| crystal | space group | case | observed | theory | remark | result |
|---|---|---|---|---|---|---|
| tin disulfide (SnS2) | - | phosphorus-for-sulfur substitution in a sheet, on 1 of 24 sublattice sites | - | DFT-PBEsol | - | calculated widest gap near the Fermi level 0.952 eV; calculated gap between filled and empty levels 0.355 eV |
| ordered MgSe0.5S0.5 | P4/mmm, no. 123 | - | - | DFT-PBE | - | highest zone-centre vibration of the computed cell 249.3 cm⁻¹; energy of mixing from MgS and MgSe in the Fm-3m structure 21.97 meV/atom |
| magnesium iron oxide (MgFe2O3) | I4/mmm, no. 139 | - | - | DFT-PBE | - | density of states within about 0.2 eV of the Fermi level 0.353 states/eV per atom; spin polarisation near the Fermi level -89.52 %; largest spin moment on one atom 3.583 μB |
| Ti3HfCN3 | R3m | - | - | PW91 | - | density of states within about 0.4 eV of the Fermi level 0.361 states/eV per atom |
| titanium zinc telluride (TiZnTe4) | P2/m, no. 10 | - | - | DFT-PBEsol | - | density of states within about 0.2 eV of the Fermi level 0.433 states/eV per atom |
| La2FeAlO6 | R-3 | neutral Fe-on-La antisite, 40-atom cell, from the pure elements | - | DFT-PBE | not the ground state; doubtful | defect formation energy 7.7 eV |
| TaNbW2S8 | - | sheet | - | WC | doubtful: it includes the strain energy of another functional's geometry | energy of formation -1.0 eV/atom |
| rutile (titanium dioxide) | - | (001) surface, 8.8 Å thick | TiO2 (rutile, P42/mnm): mean surface energy = 2.2 J/m² (calorimetry) | DFT (LDA) | - | surface energy 1.5 J/m2 |
| In4SbAsP2 | P-42m, no. 111 | - | - | mBJ | - | hole mass (harmonic mean over directions) 0.112 m_e |
| PbBrI | R3m | sheet, 3 layers | - | vdW-DF-cx | - | cleavage energy 0.3 J/m2 |
| CuSb2GaTe5 | P3m1, no. 156 | bismuth-for-tellurium substitution (site 5 of 5), on 1 of 20 sublattice sites | - | DFT (LDA) | doubtful: it includes the strain energy of another functional's geometry | substitution energy 0.3 eV |
| Li-Mg compound Li5Mg | P-62m, no. 189 | - | - | MEAM (force field) | - | volume 20 Å³/atom |
| gallium aluminum oxide (GaAlO3) | R3m, no. 160 | nanosheet, 3-layer slab | - | rev-vdW-DF2 | doubtful | work function 8.6 eV |
| cadmium magnesium zinc oxide (CdMg3Zn2O6) | P1, no. 1 | - | - | DFT-PBEsol | - | hole mass (harmonic mean over directions) 0.941 m_e; energy of mixing from CdZn5O6 and CdMg5O6 in the R3 structure -3.927 meV/atom |
| potassium yttrium silver oxide (KY2AgO4) | C2/m, no. 12 | (010) surface, 6.8 Å thick | - | DFT-PBE | - | electron affinity 1.4 eV |
| InAlN2 | R3m | (11-20) surface, 8.3 Å film | Al0.5In0.5N (alloy, wurtzite, P63mc): optical gap = 2.56 eV (film, sputtered on sapphire, degenerate n-type 10^20-10^21 cm-3, Burstein-Moss shifted) | LAK | - | calculated smallest direct gap 1.344 eV |
| Mg2Si | Fm-3m | (110) surface, 4.5 Å film | - | DFT-PBE | - | ionization energy 3.8 eV |
| CoCu | P-6m2 | - | - | DFT-PBEsol | - | lattice constant a 2.454 Å; lattice constant c 4.175 Å; density 9.339 g/cm³; mean distance to the nearest neighbour 2.454 Å; shortest distance between two atoms 2.454 Å |
| ordered Cd0.5Zn0.5O (11-20) surface | R3m, no. 160 | 3.4 Å thick | - | DFT-PBE | - | electron affinity 4.0 eV |
| ordered Al0.5In0.5 | R-3m, no. 166 | zinc-for-indium substitution, on 1 of 16 sublattice sites | - | DFT-PBE | - | lattice constant a 3.180 Å; mean distance from the doped site to its 12 nearest neighbours 3.038 Å |
| PbSiC2 (11-20) surface | R3m, no. 160 | 6.8 Å thick | - | DFT-PBEsol | - | electron affinity 3.6 eV |
| Ni-Cu-Al compound NiCu2Al4 | R3m, no. 160 | - | - | DFT-PBE | - | density of states within about 0.4 eV of the Fermi level 0.442 states/eV per atom |
| orthorhombic lead(II) oxide | - | nanosheet, 3-layer slab | - | PBE+D3(BJ) | doubtful | hole mass (harmonic mean over directions) 1.702 m_e |
| Ga2Al3As5 | R3m | (11-20) surface, 4.1 Å film | - | DFT-PBE | - | ionization energy 5.4 eV |
| Ga3SbTe6 | - | nanosheet | - | AM05 | - | calculated band gap 0.2 eV |
| Ba2SrCaZr4O12 | I4/mmm, no. 139 | - | - | rigid-ion Morse (force field) | - | highest zone-centre vibration of the computed cell 967.4 cm⁻¹ |
| 3R-molybdenum ditelluride | - | - | MoTe2 (hexagonal, P63/mmc): density = 7.78 g/cm³ (powder, theoretical density from lattice constants) | rev-vdW-DF2 | - | lattice constant a 3.556 Å; lattice constant c 21.16 Å; density 7.552 g/cm³; mean distance to the nearest neighbour 2.739 Å; mean spacing of the layers 7.052 Å |
| Al6As2PSb3 | P31m, no. 157 | - | - | DFT (LDA) | - | calculated band gap 0.2 eV |
| zirconium titanium nitride (Zr2TiN3) | P2/m, no. 10 | niobium-for-zirconium substitution (site 2 of 3), 25% Nb substitution | - | rSCAN | - | density of states within about 0.4 eV of the Fermi level 0.393 states/eV per atom |
| α-quartz silica | - | - | volume = 12.58 Å³/atom (diffraction) | MACE-MPA-0+D3(BJ) (machine-learned potential) | - | volume 13 Å³/atom |
| W-Mo compound W2Mo | Fmmm, no. 69 | (001) surface, 13.5 Å thick | - | DFT-PBE | - | mean distance to the nearest neighbour 2.701 Å; distance between the film's outermost nuclei 11.07 Å; shortest distance between two atoms 2.675 Å |
| karrooite (MgTi2O5) | Cmcm | (001) surface, 10.1 Å film | - | DFT-PBE | - | surface energy 1.1 J/m2 |